First-principles data

Formula, Symmetry, Case, Method, Remark, Calculated bandgap energy [eV], lab value
TiSSe, "P-6m2, hexagonal", P-6m2 order with 50% unlike pairs, rev-vdW-DF2, -, 0.0, -
InBiPBr, -, "freestanding sheet, +4% biaxial strain in its plane", MS2, doubtful: the gap is so narrow that the bands may be crossed or inverted, 0.1, -
skutterudite CoSb3, -, -, HSE06, -, 0.7, band gap 0.23 eV (skutterudite)
MnPSe3, C2/m, -, HSE06, -, 2.1, MnPSe3 (R-3): band gap 2.5 eV
3C-SiC, "F-43m, cubic", -, WC, -, 1.3, "band gap 2.3 eV (β, sphalerite, 298 K)"
LuGaGe, P-6m2, -, PBE, -, 0.0, -
Nb2O5, "Pbam, orthorhombic", +1.5% biaxial strain in the (001) plane, HSE06, -, 3.7, unstrained Nb2O5 (amorphous): band gap 3.4 eV
Ge2Hf3C3Sn2, R3m, -, LDA, -, 0.0, -
WMoO4, P-6m2, -, PBE+D3(BJ), -, 0.4, -
NbMnCoIn, F-43m, on the lattice of NbMnCoAl, LDA, -, 0.0, -
YIn2N3, "C2/c, monoclinic", "-4.5% biaxial strain in the (001) plane, other dimensions held", PBE0@PBE, -, 3.1, -
HfTe5, "Cmcm, orthorhombic", -, PBE+D3(BJ), -, 0.0, "band gap 0.03 eV (single crystal, Arrhenius fit of resistivity)"